Crystal & Symmetry & System & Theory & Remark & Result & lab value \\
\hline
HfSiC$_{2}$ & P3m1, No. 156 & - & DFT (PBEsol) & without LO-TO splitting & highest phonon wavenumber at q = 0 (without LO–TO splitting) 785 cm-1 & - \\
ZrAuGa & P-6m2 & - & rev-vdW-DF2 & - & ΔH$_{f}$ -0.63 eV per atom & - \\
Al$_{2}$NP & P$\bar{4}$m2, No. 115 & - & TASK & doubtful: the average over energy may be far from the value at the Fermi level itself, and can even change the other way & density of states within about 0.2 eV of the Fermi energy 0.052 states/eV per atom & - \\
HgO & P3$_{2}$21, No. 154 & uniaxial strain ε = +0.8% along [0001] & r2SCAN+D4 & - & strain energy 0.166 meV per atom; uniaxial normal stress (compression negative) 0.412 GPa & - \\
CaPt3Al2 & P6/mmm & - & DFT (PBEsol) & - & in-plane ρλ product 36.63 10⁻¹⁶ Ω m²; (ρλ)_c 7.215 10⁻¹⁶ Ω m²; ν$_{H}$ 0.270; polycrystalline P-wave velocity 4.872 km/s; polycrystalline shear wave velocity 2.737 km/s; θ$_{D}$^el 349.8 K & - \\
Pb$_{2}$AgBr$_{5}$ & C2/c, No. 15 & - & DFT-LDA & - & calculated lowest direct bandgap 1.864 eV & - \\
Cd4SeTe3 & P3m1 & - & DFT (PBEsol) & - & ΔH$_{f}$ -0.41 eV per atom & - \\
Ti$_{2}$GeN & P6$_{3}$/mmc, No. 194 & - & WC & - & ΔH$_{f}$ -1.48 eV per atom & - \\
ScPtRh2 & P4/mmm & at 10 GPa & PET-OMat-S (machine-learned potential) & without LO-TO splitting & highest phonon wavenumber at q = 0 (without LO–TO splitting) 263 cm-1 & - \\
NbTaAu$_{2}$Ag$_{4}$S$_{8}$ & P$\bar{4}$m2, No. 115 & - & DD-r2SCANH & - & calculated band-gap energy 2.71 eV & - \\
Ta$_{2}$ZrMoSi$_{2}$ & Fmm2, No. 42 & - & r2SCAN+SOC & - & volume 16.3 Å^3/atom & - \\
TaNbCo2Ge2 & P-4m2 & - & DFT-LDA & - & frequency of the highest optical mode at Γ in the computed cell 322.4 cm-1; mixing energy relative to NbCoGe and TaCoGe in the F$\bar{4}$3m structure -0.399 meV per atom & - \\
Zr$_{2}$SiGeO$_{8}$ & I$\bar{4}$m2, No. 119 & - & hybrid DFT (HSE06) & - & calculated band-gap energy 6.45 eV & - \\
AlZnAgSc & F$\bar{4}$3m, No. 216 & - & hybrid DFT (HSE06) & - & bulk modulus B$_{0}$ 93 GPa & - \\
AlZn$_{2}$CaSi & I$\bar{4}$m2, No. 119 & - & DFT (PBEsol) & - & lowest q = 0 optical phonon frequency ν$_{opt}$ (minus sign if imaginary) 105.0 cm-1; phonon-limited basal-plane resistivity at 300 K 7.525 uOhm cm; e-ph resistivity at 300 K (I ∥ c) 68.22 uOhm cm; e-ph coupling constant 0.215; electron mean free path λ (300 K) 20.00 nm & - \\
alpha-quartz SiO2 & P3221 & at 3 GPa & non-SCC DFTB (tight binding) & - & volume 11.3 Å^3/atom & SiO2 (P3221) at ambient pressure: volume = 12.55 Å³/atom (diffraction) \\
orthorhombic Ta2ZrMoP4 & Pmm2, #25 & on the lattice of Ta2NbMoP4 & DFT (PBEsol) & doubtful & e-ph coupling constant 0.098; electron mean free path λ (300 K) 18.94 nm & - \\
CaLi$_{2}$GeSe$_{2}$S$_{2}$ & Fmm2, No. 42 & - & GW (G0W0 from PBEsol) & - & calculated band-gap energy 3.04 eV & - \\
InTa$_{7}$ & Fm$\bar{3}$m, No. 225 & cell parameters taken from Zr$_{7}$In & MS-B86bl & doubtful: the average over energy may be far from the value at the Fermi level itself, and can even change the other way & density of states within about 0.2 eV of the Fermi energy 1.373 states/eV per atom & - \\
Hg$_{5}$S$_{2}$Se$_{2}$Te & R3m, No. 160 & - & hybrid DFT (HSE06) & - & calculated band-gap energy 0.00 eV & - \\
scheelite-type VYO$_{4}$ & I4$_{1}$/a, No. 88 & uniaxial strain ε = +2% along [001] & GLLB-SC & - & calculated lowest direct bandgap 4.588 eV & unstrained VYO4 (I41/amd): band gap = 3.8 eV \\
Cs$_{2}$TeBr$_{3}$Cl$_{3}$ & Cm, No. 8 & - & BLYP & - & volume 41.7 Å^3/atom & - \\
Ag$_{3}$Pt$_{5}$ & Cmmm, No. 65 & - & DFT (r2SCAN) & - & ΔH$_{f}$ 0.01 eV per atom & - \\
CrB-type NiB & - & uniaxial strain ε = -1.5% along [010] & DFT (r2SCAN) & without LO-TO splitting & highest phonon wavenumber at q = 0 (without LO–TO splitting) 801 cm-1 & - \\